Simulation summary

TiPdAu₂ [Pmmn] by DFT (r2SCAN) (remark: the magnetic order is undecided) -> maximum local moment m_max 0.37 Bohr magnetons, μ_0M 0.00 T, Fermi-level spin polarization magnitude 0.0 %, min(E_non-FM) − E_FM -5 meV per magnetic atom
InC₂N₃ [P1̄] by r2SCAN+rVV10 -> lowest optical phonon frequency 38 1/cm, highest zone-centre vibrational frequency including the LO shift 2332 1/cm, total hyperbolic bandwidth 294 1/cm
CaTe₃ [P4/mmm], compare: mixture by BEEF-vdW against the same mixture -> ΔE vs. competing-phase mixture (BEEF-vdW) 67 meV per atom
Rb₂GaCl₇ [P2₁/m] by hybrid DFT (HSE06) -> calculated bandgap 4.3 eV
K2NiF4-type K₂MgF₄ by optB86b-vdW -> volumetric mass density 2.84 g/cm3, energy above the convex hull of competing phases -1 meV per atom [experiment: density = 2.88 g/cm³ (pycnometry)]
Zr₂TcIr [Fm3̄m] by DFT (r2SCAN) -> volume per atom 18 Å³/atom
Ti₄CuH₅ [I4̄m2] by DFT (r2SCAN) -> maximum local moment m_max 0.25 Bohr magnetons, μ_0M 0.00 T, Fermi-level spin polarization magnitude 0.0 %, min(E_non-FM) − E_FM -7 meV per magnetic atom
Cs2TeO3 [P321] by DFT (r2SCAN) -> volume per atom 27 Å³/atom
Zr2Ag2Al [I4/mmm] by DFT (r2SCAN) -> volume per atom 19 Å³/atom
Hf₂TaTc₂Ir [P4/mmm] by phonons alone in PBEsol, at 300 K -> electron λ_mfp(300 K) 20.1 nm
Ag3MoO3F3 [R3] by DFT (r2SCAN) -> formation enthalpy -1.6 eV/atom
TiZnAl [Imma] by DFT (r2SCAN) -> volumetric mass density 5.10 g/cm3, energy above the convex hull of competing phases 18 meV per atom, cohesive energy of the solid 3.62 eV/atom, density of states at the Fermi energy 0.45 per eV per atom
K₃(N₃)₂Cl [P4/mmm] by DFT (r2SCAN) -> magnetic moment per atom 0.0 μ_B/atom
CrO3 [Ama2] by DFT (r2SCAN) (remark: without LO-TO splitting) -> highest phonon wavenumber at q = 0 (without LO–TO splitting) 1070 1/cm
ordered Ta₁.₅Nb₁.₅Te₄ [P6̄] by r2SCAN+rVV10 -> formation enthalpy -0.5 eV/atom
Li2BaCdAs2 [P21/c] by hybrid DFT (HSE06) -> calculated E_g^dir 1.33 eV
LuPt₂Te₆ [P3̄m1] by rev-vdW-DF2 -> volumetric mass density 9.06 g/cm3, energy above the convex hull of competing phases 13 meV per atom, density of states at the Fermi energy 0.25 per eV per atom
RbYO2 [P63/mmc], gap: G0W0 by the Bethe-Salpeter equation (on r2SCAN's bands) -> BSE binding energy of the lowest singlet exciton 0.675 eV, E(first bright exciton) − E(S_1) 34 meV, energy difference ΔE between the first non-dark singlet state and the lowest singlet state 34 meV, first bright exciton's total oscillator strength 1.08 per nm³, oscillator strength f of the lowest-energy bright exciton, maximized over light polarization 3.2 per nm³, exciton singlet–triplet splitting 127.8 meV
NbAlB₄ [P6/mmm] by DFT (r2SCAN) -> volumetric mass density 5.10 g/cm3, cohesive energy of the solid 6.21 eV/atom, density of states at the Fermi energy 0.12 per eV per atom
YCuZnP₂ [P2/m] by DFT (r2SCAN) -> volume per atom 18 Å³/atom
BaMg₂Al₂N₄ [C2/m] by DFT (r2SCAN) -> calculated bandgap 2.6 eV
Hf₄CN₃ [R3̄m] by DFT (r2SCAN) -> magnetic moment per atom 0.0 μ_B/atom
zirconium mononitride [P4/nmm] by DFT (r2SCAN) -> volume per atom 11 Å³/atom [experiment: ZrN (Fm-3m): volume = 11.99 Å³/atom (diffraction)]
BaMg₂P₂ [P3̄m1] by DFT (r2SCAN) -> electronic dielectric constant 7.24